Computed values

formula  space group  theory  calculated E_gap [eV]  observed
PdK2P2S6  #62  r2SCAN+rVV10  1.4  -
PdIn6Sb2  P-62m  HSE  0.0  -
Ba3OTe2  #62  HSE  2.5  -
Pd4Ca4As3  #15  HSE  0.0  -
PuRbSiS4  #2  HSE  2.9  -
Nb3ZrS6  #182  r²SCAN  0.0  -
AgIrTe4  P2/m  HSE  0.0  -
In2Ni9Mn  #123  r²SCAN  0.0  -
Zn4AgPd  #216  r²SCAN  0.0  -
LaO2  P-1  HSE  2.3  -
MoZr2  #227  r²SCAN  0.0  -
digallium pentatelluride (Ga2Te5)  #36  HSE  1.2  Ga2Te5 (I4/m): smallest direct gap = 1.36 eV (film, optical absorption corrected for scattering)
Ga8O18B4  #8  HSE  4.8  Ga8O18B4 (C2/m): band gap = 4.46 eV (powder, sol-gel synthesis)
RhSr6Na2  #225  r²SCAN  0.0  -
NbPt3Zn2  P4/mmm  r²SCAN  0.0  -
C8H4KNO2  P21/c  HSE  3.8  -